DFT results

When rhombohedral Al$_{2}$CoO$_{6}$Ti in R$\bar{3}$m, #166 is calculated with r2SCAN+U (remark: the magnetic order is undecided), the net moment is 0.31 μB per atom. When TlSbS2 in R-3m is calculated with G0W0@HSE06 with spin-orbit coupling, the inversion energy by G0W0 (negative if inverted) is 0.46 eV and the margin of the class by G0W0 is 0.46 eV. We ran PBEsol+DMFT at 600 K, paramagnetic on Mg3Mn2O5 in R-3m and found that its largest instantaneous local moment along one axis by DMFT is 4.86 μB, its paramagnet's largest lasting local moment along one axis by DMFT is 4.84 μB and its gap of the paramagnet by DMFT is 4.2 eV. We ran r2SCAN+rVV10 on CuRuO5 in I4/mmm and found that its energy of formation is -0.43 eV per atom. When orthorhombic yttrium orthoferrite in Pnma, #62 is calculated with HSE06, the volume is 11.2 Å³ per atom. In the lab, YFeO3 (Pnma) shows a volume of 11.19 Å³/atom (diffraction). When tetragonal CaH$_{12}$Ru$_{2}$Sr$_{3}$ in P$\bar{4}$m2, #115 is calculated with r²SCAN, the bulk modulus is 54 GPa. When the (001) facet of tetragonal LaLi$_{2}$O$_{6}$V$_{2}$ in P4/mmm, #123 is calculated with r²SCAN, the surface energy is 1.00 J/m². When orthorhombic Mn$_{2}$O$_{6}$SiSn in I2$_{1}$2$_{1}$2$_{1}$, #24 is calculated with r2SCAN+U+rVV10, the calculated band gap is 1.25 eV. We ran r²SCAN on AlTi2N3 in R3m and found that its density is 4.58 g/cm³, its energy above competing phases is 165 meV/atom, its cohesive energy is 6.23 eV/atom and its states at Fermi level is 0.29 per eV per atom. We ran diffusion Monte Carlo on cohesion (with LDA's fixed nodes) on tetragonal AsInN$_{4}$Zn$_{2}$ in I$\bar{4}$2m, #121 and found that its cohesive energy by diffusion Monte Carlo is 3.59 eV per atom. When rhombohedral AlBiV$_{3}$ in R3m, #160 is calculated with r2SCAN+rVV10, the net moment is 0.04 μB per atom. We ran r²SCAN on HgGaTe2 in R-3m and found that its bulk modulus is 55 GPa. When cubic HfO$_{24}$ScSr$_{8}$V$_{6}$ in Pm$\bar{3}$m, #221 is calculated with r²SCAN, the density is 5.64 g/cm³, the energy above competing phases is 34 meV/atom, the cohesive energy is 6.17 eV/atom and the states at Fermi level is 0.19 per eV per atom. We ran r²SCAN on monoclinic La$_{3}$O$_{12}$V$_{4}$ in P2$_{1}$/m, #11 and found that its bulk modulus is 191 GPa. When monoclinic Fe$_{2}$O$_{5}$Tc in C2/c, #15 is calculated with r2SCAN+U, the shear modulus is 100 GPa and the Young's modulus is 261 GPa. We ran r2SCAN+U on hexagonal CuFeO$_{5}$Sc$_{2}$ in P$\bar{6}$m2, #187 and found that its energy of formation is -2.73 eV per atom. We ran r²SCAN on SrRu3Sb3 in P63/m and found that its net moment is 0.00 μB per atom. We ran HSEsol on monoclinic Mg$_{2}$O$_{8}$Pb$_{3}$ in C2/m, #12 and found that its calculated least direct gap is 1.15 eV and its density is 7.72 g/cm³. We ran PBEsol on cubic AlTiV$_{2}$ in F$\bar{4}$3m, #216 and found that its net moment is 0.00 μB per atom. When MgMo2O7 in P-1 is calculated with r²SCAN, the shear modulus is 37 GPa and the Young's modulus is 92 GPa. When α-iron(III) oxide is calculated with r²SCAN, the net moment is 0.00 μB per atom. As measured, Fe2O3 (R-3c) has a saturation moment per atom of 0.002 μB (α (hematite), in a saturating field, along perpendicular to [111], weak ferromagnetic moment of canted antiferromagnet). When La2YCuO5 in P21/m is calculated with r²SCAN, the calculated band gap is 2.73 eV. When Ca3O2 in P4/nmm is calculated with r²SCAN, the density is 2.73 g/cm³, the energy above competing phases is 45 meV/atom, the cohesive energy is 4.92 eV/atom and the states at Fermi level is 0.04 per eV per atom. We ran r2SCAN+rVV10 on hexagonal magnesium cyanamide (MgCN$_{2}$) in P6$_{3}$/mmc, #194 and found that its volume is 10.8 Å³ per atom. We ran r²SCAN on orthorhombic FeTi$_{2}$Zr in Cmcm, #63 and found that its largest atomic moment is 1.41 μB, its magnetisation is 0.00 T, its size of the spin polarisation at Fermi level is 0.00 % and its lead of parallel spins over the best other order is -25 meV per magnetic atom. We ran r²SCAN on trigonal Cr$_{2}$FePdPt$_{9}$Te$_{20}$ in P3m1, #156 and found that its volume is 25.5 Å³ per atom. When InAlSnO4 in C2/m is calculated with r2SCAN+rVV10, the volume is 13.9 Å³ per atom. When orthorhombic H$_{3}$IrO$_{3}$ in P2$_{1}$2$_{1}$2$_{1}$, #19 is calculated with r²SCAN, the shear modulus is 52 GPa and the Young's modulus is 134 GPa. We ran r2SCAN+rVV10 on the (01$\bar{1}$3) facet of trigonal O$_{9}$SeTe$_{2}$ in P$\bar{3}$c1, #165 (remark: may be polar) and found that its surface energy is 1.27 J/m². When monoclinic HfMn in C2/m, #12 is calculated with r²SCAN, the volume is 17.5 Å³ per atom. When cubic Sb$_{5}$Sn$_{3}$Ti in P$\bar{4}$3n, #218 is calculated with r2SCAN+rVV10, the net moment is 0.00 μB per atom. When Ru2AgP3 in P21/m (no spin) is calculated with r2SCAN+rVV10, the calculated band gap is 0.00 eV.